Crystal  Space group  System  Functional  Remark  Result  experimental value
Bi2Te2S  P63mc  -  HSE06 hybrid DFT  -  theoretical least direct gap 0.73 eV  Bi2Te2S (R-3m): band gap = 0.22 eV (polycrystal, from the Seebeck coefficient against temperature)
AlTaO4 (110)  P2/c  -  r2SCAN meta-GGA  -  surface energy 1.4 J/m2  -
Mg4Zn3O7  I4/mmm  interstitial hydrogen  derived from HSE06, and from the study of a defect (r2SCAN, against HSE06's band edges)  -  formation energy of H⁺ at hydrogen's donor level 3.55 eV  -
KLiSiAs2  Fddd  -  HSE06 hybrid DFT  -  theoretical least direct gap 1.82 eV; theoretical band gap with spin-orbit coupling 1.73 eV  -
AlSbO4  Pna21  -  G0W0 from r2SCAN, before the exciton  -  theoretical band gap by G0W0, before the exciton 4.83 eV  -
Rh6InAl4Sn  P4/mmm  -  r2SCAN meta-GGA  -  net magnetic moment 0.0 μB/atom  -
Gd3Ir  Pnma  -  r2SCAN+rVV10  the magnetic order is undecided  net magnetic moment 5.7 μB/atom  -
Ti4Ta2Ge3C4  P-6m2  -  r2SCAN meta-GGA  -  formation energy -0.8 eV/atom  -
CoNiSi  Pnma  -  r2SCAN meta-GGA  -  shear modulus 94 GPa; Young's modulus 246 GPa  -
Mo7Se20  P3  -  r2SCAN+rVV10  -  static permittivity that screens a point charge 9.2  -
LiGeO2F  Pnma  -  r2SCAN+rVV10  -  density 4.96 g/cm³; energy above competing phases 43 meV/atom; cohesive energy 4.83 eV/atom  -
Pt2CuB  Cmcm  -  r2SCAN meta-GGA  -  net magnetic moment 0.0 μB/atom  -
HgBe4Te5 (150)  C222  -  r2SCAN+rVV10  -  surface energy 0.5 J/m2  -
GdB3O6  R3  -  r2SCAN meta-GGA  -  density 5.76 g/cm³; energy above competing phases 52 meV/atom; cohesive energy 6.86 eV/atom  -
Cu4GeO6  C2  -  r2SCAN+U+rVV10  -  density 5.15 g/cm³; energy above competing phases 82 meV/atom  -
Pa3AsN4  Cmcm  -  r2SCAN meta-GGA  -  net magnetic moment 0.0 μB/atom  -
KIn2AsSe2  R3m  -  r2SCAN+rVV10  -  formation energy -0.6 eV/atom  -
ordered BeHf0.5Zr0.5Te (001)  P21/m  -  r2SCAN+rVV10  -  surface energy 0.2 J/m2  -
Cs8Na2In2OS7  P1  -  HSE06 hybrid DFT  -  theoretical least direct gap 3.57 eV; theoretical band gap with spin-orbit coupling 3.56 eV  -
CuMo2O6  Amm2  -  r2SCAN+U  -  shear modulus 52 GPa; Young's modulus 135 GPa  -
Zr4Al3Pb2C5  R3m  -  r2SCAN meta-GGA  -  formation energy -0.6 eV/atom  -
W(NH3)O3 (011)  Pc  -  r2SCAN+rVV10  may be polar  surface energy 1.0 J/m2  -
Mg26AlSbSe26 (331)  F-43m  -  r2SCAN meta-GGA  may be polar  surface energy 0.7 J/m2  -
Li2BeSiSe4  Pc  (010) surface  r2SCAN meta-GGA  -  ionization energy 6.2 eV  -
Ru3GaGeAs  Amm2  -  r2SCAN meta-GGA  -  density 10.54 g/cm³; energy above competing phases 88 meV/atom; cohesive energy 4.97 eV/atom; states at Fermi level 0.23 per eV per atom  -
HfF4 (11-20)  R3m  -  r2SCAN+rVV10  -  surface energy 0.6 J/m2  -
La3AsS3  R3c  -  r2SCAN meta-GGA  -  density 5.59 g/cm³; energy above competing phases 3 meV/atom; cohesive energy 5.67 eV/atom  -
Ba7Cu2Bi  P3m1  -  r2SCAN+rVV10  -  volume 51 Å³/atom  -
VRu6Ir2  Cmcm  (001) surface  r2SCAN meta-GGA  -  surface energy 2.7 J/m2  -
SrYNiGa3  I-4m2  -  r2SCAN meta-GGA  -  density 5.61 g/cm³; energy above competing phases 39 meV/atom; cohesive energy 3.78 eV/atom; states at Fermi level 0.50 per eV per atom  -
TiO2  P21/c  ion: O, by: vacancy, directions: 1  HSE06 (on a learned potential's structures, which DFT didn't relax again where its forces were small, with any size correction from that potential's own relaxations, and in HSE06's lattice)  -  migration barrier for O by vacancies along the easiest path, by HSE06 1.23 eV  -
Ge3W2MoO12  C2/m  -  r2SCAN+rVV10  -  volume 10 Å³/atom  -